Simulation summary

rhombohedral NaHF₂ (No. 166), -3.6% strain along [0001], no Poisson relaxation | PBE+D3(BJ) (remark: doubtful; without LO-TO splitting) | top zone-centre optical mode 1739 1/cm [experiment: unstrained NaHF2 (R-3m): highest zone-centre phonon = 1500 cm⁻¹ (A2u, HF2 asymmetric stretch, broad band, vibrational and neutron spectroscopy)]
zinc-blende AlP | DFT (PBEsol) | unit-cell parameter a 5.469 angstrom | density ρ 2.353 g/cm³ | mean nearest-neighbour (NN) spacing 2.368 angstrom | shortest P–neighbor distance in the first coordination shell 2.368 angstrom | maximum first-shell P–neighbour separation r_max 2.368 angstrom [experiment: a = 5.451 Å (cubic), density = 2.424 g/cm³ (zincblende, calculated from crystal structure)]
rhombohedral TaCo₃ (No. 166) | DFT (PBEsol) | mean atomic volume 11.5 A^3/atom [experiment: volume = 12.21 Å³/atom (diffraction)]
trigonal ordered MoS₁.₅Se₀.₅ (No. 156), uniaxially strained by -0.5% along [1-100] | PBE+D3(BJ) | calculated minimum direct band gap 1.353 eV
hexagonal GaB₅N₆ (No. 189) | rev-vdW-DF2 (remark: doubtful) | effective mass of electrons 1.01 m_0
hexagonal TiSe (No. 194) | SevenNet-l3i5 (machine-learned potential) | mean atomic volume 17.3 A^3/atom [experiment: volume = 17.06 Å³/atom (diffraction)]
4H-ZnS, +1.6% (0001) biaxial strain | HSE06@PBE | calculated minimum direct band gap 3.282 eV [experiment: unstrained ZnS (4H, P63mc): band gap = 3.85 eV]
rhombohedral K₄CrPtF₁₂ (No. 166) | HSEsol | maximum atom-resolved spin moment 1.721 μ_B
rock-salt GaN | MACE-MPA-0 (machine-learned potential) | mean atomic volume 9.7 A^3/atom [experiment: GaN (P63mc): volume = 11.52 Å³/atom (diffraction)]
orthorhombic ordered Na₀.₅Li₀.₅BH₄ (No. 38) | DFT (PBEsol) | mean atomic volume 8.6 A^3/atom
rhombohedral ordered In₀.₇₅Al₀.₂₅P (No. 160) | MACE-MPA-0 (machine-learned potential) | mean atomic volume 25.1 A^3/atom
K3SbTe4 (I-43m) | B3LYP (remark: doubtful: the step to a band edge, which was taken from another method's bands, may not hold here) | calculated minimum direct band gap 1.316 eV
cubic Mn₃Fe₅ (No. 229) | MEAM (force field) (remark: without LO-TO splitting) | top zone-centre optical mode 269 1/cm
rhombohedral Mn₂OSe (No. 166) | DFT (PBEsol) | DOS near EF (about ±0.2 eV) 0.445 states/eV per atom | average Fermi velocity 3.749 10⁵ m/s | spin polarisation near the Fermi level 7.74 % | maximum atom-resolved spin moment 3.505 μ_B
monoclinic InGa₄AlN₆ (No. 8), -2% (010) biaxial strain | PET-OMat-S (machine-learned potential) | ΔE vs. the undeformed cell 10.24 meV/atom | half-trace of the in-plane stress tensor (compression negative) -6.810 GPa
Ti2SiN (R-3m) | DFT (r2SCAN) | mean atomic volume 12.6 A^3/atom
SnGe (P63/mmc) | MS2 | DOS near EF (about ±0.2 eV) 0.488 states/eV per atom
WMo2N3 (Cm) | DFT (r2SCAN) | DOS near EF (about ±0.4 eV) 0.446 states/eV per atom | energy per atom referenced to the C2/m-ordered phase with 33% unlike pairs -0.043 meV/atom
trigonal TaSiC₂ (No. 156), uniaxially strained by -2.4% along [0001] | SevenNet-l3i5 (machine-learned potential) | mean atomic volume 12.2 A^3/atom
trigonal In₆PAs₃Sb₂ (No. 156) | DFT (PBE) | mean atomic volume 25.1 A^3/atom
B1 ScAs | r²SCAN+SOC (remark: without LO-TO splitting) | top zone-centre optical mode 234 1/cm
trigonal PtMoS₂Te₂ (No. 156) | PBE+D3(BJ) | DOS near EF (about ±0.2 eV) 0.456 states/eV per atom
CsAsF6 (R-3) | DFT (r2SCAN) | density ρ 3.934 g/cm³ | mean nearest-neighbour (NN) spacing 1.915 angstrom | unit-cell parameter a 7.710 angstrom | c lattice constant 7.915 angstrom | avg. NN distance at the Cs site (12 neighbors) 3.198 angstrom [experiment: a = 7.723 Å (single crystal, single-crystal X-ray diffraction)]
monoclinic CoAl (No. 10) | DFT (PBE) | shortest Co nearest-neighbor distance 2.435 angstrom
hexagonal TaTe₂ (No. 194) | r²SCAN+rVV10 (remark: doubtful: it includes the strain energy of another functional's geometry) | E_form -0.37 eV atom⁻¹
SnSiO4 (P21/c), +2.4% biaxial strain in the (001) plane, other dimensions held | DFT (r2SCAN) | calculated band gap Eg 2.44 eV
hexagonal Nb₂W₃C₂N₃ (No. 187) | DFT (PBEsol) | DOS near EF (about ±0.2 eV) 0.261 states/eV per atom
orthorhombic WAl₂B₂ (No. 44), in the unit cell of CrAl₂B₂ | DFT (PBEsol) | mean nearest-neighbour (NN) spacing 1.995 angstrom | avg. NN distance at the W site (4 neighbors) 2.184 angstrom
tetragonal VTaO₄ (No. 115) | DFT (PBE) | net magnetization 0.33 μ_B/atom
rutile SnO₂ (No. 136), under biaxial strain of +1.5% in the (001) plane, other dimensions fixed | HSE06@PBE | calculated band gap Eg 2.07 eV [experiment: unstrained SnO2 (tetragonal, P42/mnm): band gap = 3.6 eV]
orthorhombic KAuS (No. 63), uniaxially strained by -0.8% along [001] | DFT (PBEsol) | unit-cell parameter a 6.270 angstrom | unit cell dimension b 7.884 angstrom | c lattice constant 6.505 angstrom | density ρ 5.538 g/cm³ | mean nearest-neighbour (NN) spacing 2.602 angstrom | shortest K–neighbor distance in the first coordination shell 3.195 angstrom [experiment: KAuS (Cmcm): a = 6.304, b = 7.85, c = 6.52 Å (diffraction, on the paper's own axes)]
trigonal CoPd (No. 156), ferromagnetic configuration | DFT (PBE) | DOS near EF (about ±0.2 eV) 1.184 states/eV per atom | spin polarisation near the Fermi level -65.51 % | maximum atom-resolved spin moment 2.075 μ_B [experiment: CoPd (phase not stated): ordered moment = 1.97 μB (for Co, neutron diffraction)]